First-principles data

Crystal, Symmetry, Case, experimental value, Theory, Remark, Result
2H-AuAlO2, No. 194, -, -, DFT (PBEsol), -, formation energy -1.98 eV per atom
BaSrZr2O6, No. 44, -1.2% uniaxial strain along [001], -, rigid-ion Morse (force field), -, "energy relative to the unstrained cell 1.508 meV/atom; uniaxial stress, positive in tension -2.766 GPa"
Fe2Pt3MnNi2, Pmm2, -, -, DFT (PBE), not the ground state, density of states within about 0.2 eV of the Fermi level 0.898 states/eV per atom; spin polarisation near the Fermi level -46.52 %; largest spin moment on one atom 3.273 μB
high-temperature clinoenstatite (MgSiO3), C2/c, -, MgSiO3 (Pbca): volume 10.42 Å³/atom (diffraction), PET-MAD-S 1.6 (machine-learned potential), -, volume 10.8 Å³ per atom
NbWS2Se2, No. 6, -, -, DFT (PBE), -, density of states within about 0.4 eV of the Fermi level 0.378 states/eV per atom
zirconium(IV) telluride (ZrTe2), No. 164, -, -, vdW-DF2, -, volume 35.8 Å³ per atom
VTiC2, P-6m2, -, -, DFT (PBEsol), -, density of states within about 0.2 eV of the Fermi level 0.351 states/eV per atom; mean Fermi velocity 4.274 10⁵ m/s
WMoS4, -, "sheet, +1% uniaxial strain in its plane, at right angles to a shortest lattice vector", -, DFT (PBEsol), -, work function 5.67 eV
Sr2HfRuO6, No. 87, -, -, MACE-MPA-0 (machine-learned potential), -, volume 13.3 Å³ per atom
LiCuCl2, No. 123, -, -, rSCAN, -, electron effective mass 0.32 electron masses
TaMoN2, P63/mmc, -, -, DFT (PBE), -, density 12.09 g/cm³; mean distance to the nearest neighbour 2.188 Å; lattice constant a 2.885 Å; lattice constant c 11.62 Å; mean distance from the Ta site to its 6 nearest neighbours 2.256 Å
zinc-blende GeC, F-43m, "+3% biaxial strain in the (001) plane, other dimensions held", -, GFN1-xTB (tight binding), -, "hole mass (harmonic mean over directions) 0.438 m_e; energy relative to the unstrained cell 24.32 meV/atom; mean in-plane stress, positive in tension 9.805 GPa"
Mn5FeSn2, No. 38, -1.2% biaxial strain in the (010) plane, -, DFT-LDA, -, magnetic moment 1.41 μB per atom
ordered Hf0.5Zr0.5Cl4, No. 3, +3% biaxial strain in the (001) plane, -, DFT-LDA, -, calculated band gap 3.47 eV
w-BN, P63mc, +2% biaxial strain in the (10-10) plane, -, LAK, -, "energy relative to the unstrained cell 14.39 meV/atom; mean in-plane stress, positive in tension 19.33 GPa"
Ga2InBAs4, No. 6, +2.4% biaxial strain in the (001) plane, -, r2SCAN+D3(BJ), doubtful: the gap is so narrow that the bands may be crossed or inverted, calculated band gap 0.13 eV
cobalt disulphide (CoS2), No. 205, -, saturation moment per atom 0.28 μB (ground state), HSE06 hybrid DFT, -, magnetic moment 0.33 μB per atom
Zr3GeO8, No. 123, -, Zr3GeO8 (I-42m): volume 10.91 Å³/atom (diffraction), DFT-LDA, -, volume 10.2 Å³ per atom
SnSi5C6, No. 156, -, -, r2SCAN meta-GGA, without LO-TO splitting, highest zone-center phonon 954 cm⁻¹
Bi4Sb2Te5Se, No. 156, +3% biaxial strain in the (0001) plane, -, PBE+D3(BJ), -, strain normal to the (0001) plane -3.391 %
ordered MoSe1.5Te0.5, -, atomically thin sheet, -, DFT (PBE), -, hole mass (harmonic mean over directions) 0.676 m_e
Ca3HgCu2O6, No. 10, -, -, DFT-LDA, -, density of states within about 0.4 eV of the Fermi level 0.127 states/eV per atom
In4NSb3, No. 156, -, -, DFT (PBEsol), -, density of states within about 0.2 eV of the Fermi level 0.218 states/eV per atom
Ca2PtZn, No. 38, +0.8% uniaxial strain along [010], -, DFT (PBE), -, volume 24.9 Å³ per atom
trisilver arsenide (Ag3As), No. 25, +2% biaxial strain in the (001) plane, -, r2SCAN meta-GGA, -, "density of states within about 0.2 eV of the Fermi level 0.302 states/eV per atom; mean Fermi velocity 7.341 10⁵ m/s; energy relative to the unstrained cell 3.960 meV/atom; mean in-plane stress, positive in tension 1.735 GPa"
B-type La2O3, C2/m, -, La2O3 (P-3m1): band gap 6.0 eV, HSE06@PBE, -, calculated band gap 5.37 eV
WC-type niobium(III) nitride, -, -, -, RPBE, -, density of states within about 0.2 eV of the Fermi level 0.111 states/eV per atom
CuBiSe2, No. 156, -, -, DFT (PBEsol), -, density 6.862 g/cm³; mean distance to the nearest neighbour 2.506 Å; lattice constant a 4.055 Å; lattice constant c 7.316 Å; mean distance from the Se site to its first shell of neighbours 2.384 Å
Hf2CuAl, No. 156, -, -, SevenNet-0 (machine-learned potential), -, volume 18.5 Å³ per atom
TiRuAs, No. 189, at 2 GPa, -, SevenNet-l3i5 (machine-learned potential), -, volume 15.1 Å³ per atom
PtAgCuAl, No. 47, -, -, optB88-vdW, without LO-TO splitting, highest zone-center phonon 224 cm⁻¹
CaHf2W2S6, No. 123, -, -, PET-OMAD-S (machine-learned potential), -, shear modulus (Hill average) 37.77 GPa; Young's modulus (Hill average) 100.5 GPa; elastic constant C11 270.4 GPa; elastic constant C12 38.98 GPa; elastic constant C13 53.73 GPa; elastic constant C33 115.0 GPa